{"compound": "vacancy-ordered double perovskite Rb2SnBr6", "space_group": "Fm-3m", "system": "+2.25% biaxial strain in the (001) plane", "method": "GGA-PBEsol", "volume [Å³/atom]": 34.0}
{"compound": "ScRhAgAu", "space_group": "Pmmm, No. 47", "method": "GGA-PBEsol", "volume [Å³/atom]": 16.1}
{"compound": "FrCu₃S₂", "space_group": "P-3m1, No. 164", "method": "GGA-PBEsol", "volume [Å³/atom]": 27.2}
{"compound": "NaSrAs", "space_group": "F-43m, No. 216", "method": "GGA-PBEsol", "volume [Å³/atom]": 30.3, "lab value": "NaSrAs (P-62m): volume 27.04 Å³/atom (diffraction)"}
{"compound": "ordered Al₀.₇₅Ga₀.₂₅Sb", "space_group": "P-43m, No. 215", "method": "r²SCAN", "volume [Å³/atom]": 29.3}
{"compound": "TiSiC₂", "space_group": "P-4m2, No. 115", "system": "uniaxially strained by -1% along [110]", "method": "r²SCAN", "volume [Å³/atom]": 11.7}
{"compound": "YInSTe", "space_group": "R3m", "method": "MACE-MPA-0 (machine-learned potential)", "volume [Å³/atom]": 31.2}
{"compound": "In2SrF4", "space_group": "I4/mmm", "method": "vdW-DF-cx", "volume [Å³/atom]": 18.8}
{"compound": "TaTiSi", "space_group": "I4/mmm, No. 139", "method": "mBEEF", "volume [Å³/atom]": 15.3}
{"compound": "Ni₂AuGa", "space_group": "P4/mmm, No. 123", "system": "biaxial ε_∥ = +1.2%, (001) plane", "method": "r2SCAN-L", "volume [Å³/atom]": 13.3}
{"compound": "ScGaAl2N4", "space_group": "Cm", "method": "r²SCAN", "volume [Å³/atom]": 11.7}
{"compound": "TiMo3S4Te4", "space_group": "P3m1", "system": "-1% uniaxial strain along [11-20]", "method": "rVV10", "volume [Å³/atom]": 22.5}
{"compound": "HfAgZn₂", "space_group": "F-43m, No. 216", "method": "PET-OMat-S (machine-learned potential)", "volume [Å³/atom]": 17.0}
{"compound": "CaScP", "space_group": "P4/nmm", "method": "PET-MAD-S 1.6 (machine-learned potential)", "volume [Å³/atom]": 21.8}
{"compound": "Sc3AsS2Se4", "space_group": "Cm", "method": "MACE-MPA-0+D3(BJ) (machine-learned potential)", "volume [Å³/atom]": 21.6}
{"compound": "K₃AuSe₂", "space_group": "R-3c, No. 167", "method": "r²SCAN", "volume [Å³/atom]": 34.9, "lab value": "volume 34.49 Å³/atom (diffraction)"}
{"compound": "SrGeNb₂O₈", "space_group": "C2/m, No. 12", "method": "GGA-PBEsol", "volume [Å³/atom]": 15.0}
{"compound": "PbSi₃CGe₃", "space_group": "Pmm2, No. 25", "method": "PET-MAD-S 1.6 (machine-learned potential)", "volume [Å³/atom]": 20.4}
{"compound": "MoSnO₄", "space_group": "P2₁3, No. 198", "method": "r2SCAN+rVV10", "volume [Å³/atom]": 15.5}
{"compound": "Sn₃Si₆C", "space_group": "Imm2, No. 44", "system": "at 1 GPa", "method": "HSE", "volume [Å³/atom]": 21.4}
{"compound": "MgZn₃S₂Se₂", "space_group": "R3m, No. 160", "method": "r2SCAN+D3(BJ)", "volume [Å³/atom]": 21.6}
{"compound": "fluorite-type NiSi₂", "method": "SG4", "volume [Å³/atom]": 13.0, "lab value": "volume 13.17 Å³/atom (diffraction)"}
{"compound": "SrAgSCl", "space_group": "P4/nmm, No. 129", "system": "uniaxially strained by -2.4% along [001]", "method": "GGA-PBEsol", "volume [Å³/atom]": 21.8}
{"compound": "ZnCdTe2", "space_group": "Pmc21", "method": "PET-OMat-S (machine-learned potential)", "volume [Å³/atom]": 32.8}